Task: estimate the r²SCAN+rVV10 result for AgIn2Se4 in P-42m.
Answer: average volume per atom 27.9 Å³ per atom

Q: What does r²SCAN+rVV10 give for SrLaGaS4 in P21/m?
A: The average volume per atom is 24.3 Å³ per atom.

Q: What does r²SCAN give for the sodium lead copper fluoride NaPbCuF6 in P312, #149?
A: The average volume per atom is 14.5 Å³ per atom.

Q: What does r²SCAN+rVV10 give for the sodium cerium silver selenide NaCeAgSe3 in P2_1/m, #11?
A: The average volume per atom is 25.5 Å³ per atom.

Task: estimate the r²SCAN result for Th2Ni17-type Fe17Lu2 in P6_3/mmc, #194.
Answer: average volume per atom 13.5 Å³ per atom

Q: What does r²SCAN give for the Zn-Ga-Al compound ZnGa5Al4 in I4, #79?
A: The average volume per atom is 17.9 Å³ per atom.

Q: What does r²SCAN+U give for the thallium magnesium vanadium fluoride Tl2MgVF6 in Fm-3m, #225?
A: The average volume per atom is 14.1 Å³ per atom.

Q: What does r²SCAN give for V6CN3 in R3, #146?
A: The average volume per atom is 9.8 Å³ per atom.

Q: What does r²SCAN give for La8Co3Pt2 in C2/m?
A: The average volume per atom is 30.1 Å³ per atom.

Q: What does r²SCAN give for the copper gallium germanide CuGaGe in F-43m, #216?
A: The average volume per atom is 16.3 Å³ per atom.

Task: estimate the r²SCAN result for the scandium manganese nickel silicide ScMnNiSi2 in I-4m2, #119.
Answer: average volume per atom 14.6 Å³ per atom

Q: What does r²SCAN+rVV10 give for Ag2BaSiSe2S2 in C2, #5?
A: The average volume per atom is 24.2 Å³ per atom.

Task: estimate the r²SCAN result for the Mg-Ag-Zn compound Mg6AgZn2 in P-3m1, #164.
Answer: average volume per atom 19.1 Å³ per atom

Q: What does r²SCAN give for Ni5AuTe8 in F-43m?
A: The average volume per atom is 22.9 Å³ per atom.

Q: What does r²SCAN+rVV10 give for the hafnium ruthenium iodide HfRuI6 in P-31m, #162?
A: The average volume per atom is 35.6 Å³ per atom.

Task: estimate the r²SCAN+rVV10 result for C3H10NO3P in P21.
Answer: average volume per atom 8.2 Å³ per atom
In experiments on it, the volume is 8.53 Å³/atom (150 K, diffraction).